First-principles data

crystal & symmetry & system & measured & functional & remark & result \\
\hline
KNa2Ag3P2 & R-3m & neutral Na interstitial, 32-atom cell & - & HLE16 & - & computed widest gap near the Fermi level 1.736 eV; computed gap between filled and empty levels 0.000 eV \\
scheelite-type lutetium orthovanadate & I4$_{1}$/a & (101) surface plane, film 13.5 angstroms in thickness & - & r2SCAN+D3(BJ)-ATM & - & electron affinity 3.10 eV \\
WPt$_{2}$ & Immm & Pb dopant on a W site (Pb$_{W}$), 1 of 9 replaced & - & r2SCAN+rVV10 & - & density of states within about 0.4 eV of the Fermi level 0.489 states/eV per atom \\
Mg$_{2}$Hg$_{2}$Te$_{3}$Se & Pm & - & - & GLLB-SC & - & hole mass (harmonic mean over directions) 0.449 m_e \\
Sc$_{3}$CoRh$_{2}$Pt$_{6}$ & C2/m & - & - & MACE-MPA-0 (machine-learned potential) & - & bulk modulus 186 GPa \\
WRh & P4/mmm & (110) surface plane, film 9.7 angstroms in thickness & - & DFT (LDA) & - & work function 4.89 eV \\
Co$_{2}$AuCuSn$_{4}$ & P$\bar{3}$m1 & (11$\bar{2}$0) surface plane, film 10.1 angstroms in thickness & - & DFT-r2SCAN & - & work function 4.57 eV \\
Cs5CuSb2 & R-3m & (11-20) surface, 9.5 Å film & - & DFT-HSE06 & - & computed smallest direct gap 0.548 eV \\
HfNb2IrO8 & Cmmm & neutral Hf-on-Nb antisite, 24-atom cell & - & OFR2 & - & density of states within about 0.4 eV of the Fermi level 0.100 states/eV per atom \\
Bi$_{3}$SbTe$_{2}$ & C2/c & - & - & BEEF-vdW & - & computed band gap 0.00 eV \\
gamma-TaNO & - & Ir dopant on a Ta site (Ir$_{Ta}$) (next to 3 N and 3 O), 1 of 12 replaced & undoped TaNO (C2/m): band gap 2.03 eV (powder, optical) & HISS & - & computed widest gap near the Fermi level 2.350 eV; computed gap between filled and empty levels 2.350 eV; net spin moment of the cell 2 μB; largest spin moment on one atom 0.808 μB \\
Mg$_{7}$Sc & I4/mmm & neutral Mg-site vacancy (V$_{Mg}$) (next to 12 Mg), supercell size: 72 atoms, chemical potential limit: Mg-rich & - & DFT-r2SCAN & - & defect formation energy 1.06 eV \\
4H-silver & - & Li at a substitutional site (Li$_{Ag}$) (site 2 of 2), 1 of 36 replaced & - & DFT-PBEsol & - & substitution energy -0.56 eV \\
HfTiNbSi$_{6}$ & Imm2 & (110) surface plane, film 9.1 angstroms in thickness & - & DFT-PBEsol & - & surface energy 1.70 J/m2 \\
Sc5Ru4In & P4/mmm & (110) surface, 9.1 Å film & - & MACE-MPA-0 (machine-learned potential) & - & surface energy 1.61 J/m2 \\
CsCl-type LaTl & Pm$\bar{3}$m & (110) surface plane, film 11.1 angstroms in thickness & - & DFT-r2SCAN & - & surface energy 0.77 J/m2 \\
ScIrAu$_{2}$ & P4/mmm & La dopant on a Sc site (La$_{Sc}$), 1 of 8 replaced & - & r2SCAN+SOC & doubtful: it includes the strain energy of another functional's geometry & substitution energy 1.31 eV \\
K$_{4}$Ag$_{3}$AuC$_{8}$ & Fmmm & - & - & SevenNet-0 (machine-learned potential) & - & energy of formation 0.26 eV/atom \\
TaMo$_{4}$CN$_{4}$ & P3m1 & - & - & DFT-HSE06 & - & density of states within about 0.4 eV of the Fermi level 0.327 states/eV per atom \\
CrAl2 & Cmcm & neutral Al vacancy (next to 10 Al and 4 Cr), 48-atom cell, Cr-rich & - & AM05 & doubtful: it includes the strain energy of another functional's geometry & defect formation energy 1.41 eV \\
BiSbOS$_{2}$ & Cmc2$_{1}$ & - & - & mBJ & - & mean electron mass 0.46 m_e \\
TiS (titanium monosulfide) & P6$_{3}$/mmc & (11$\bar{2}$0) surface plane, film 8.0 angstroms in thickness & - & mBEEF & doubtful: it includes the strain energy of another functional's geometry & surface energy 1.07 J/m2 \\
K2NiF4-type Ca2SiO4 & I4/mmm & Ni substituting for Ca, 25% Ni & - & DFT-HSE06 & - & lattice constant a 3.545 Å; lattice constant c 11.54 Å; mean distance from the doped site to its 9 nearest neighbours 2.484 Å; change in volume per atom -1.988 % \\
AuCu3-type YPd$_{3}$ & - & neutral Pd-site vacancy (V$_{Pd}$), supercell size: 32 atoms, chemical potential limit: Pd-rich & - & MACE-MPA-0 (machine-learned potential) & - & defect formation energy 1.59 eV \\